Computed values

A neutral O vacancy in wurtzite MgO (P63mc) (36-atom cell) was studied in PBE0, where its calculated maximum gap around the Fermi energy equals 3.771 eV and its calculated ε(lowest unoccupied) − ε(highest occupied) equals 3.771 eV. Experiment gives undoped MgO (Fm-3m) a band gap of 7.8 eV.
Within PW91, Na4AgCl5 (Immm) is found to have a calculated maximum gap around the Fermi energy of 2.708 eV and a calculated ε(lowest unoccupied) − ε(highest occupied) of 2.708 eV.
trigonal Al<sub>2</sub>NP (P3m1) was studied in HSE, where its calculated maximum gap around the Fermi energy equals 0.210 eV and its calculated ε(lowest unoccupied) − ε(highest occupied) equals 0.210 eV.
Within PBE+D3, beta-InSe (P63/mmc) is found to have a calculated maximum gap around the Fermi energy of 0.396 eV and a calculated ε(lowest unoccupied) − ε(highest occupied) of 0.396 eV. Experiment gives it a band gap of 1.27 eV (300 K, optical absorption).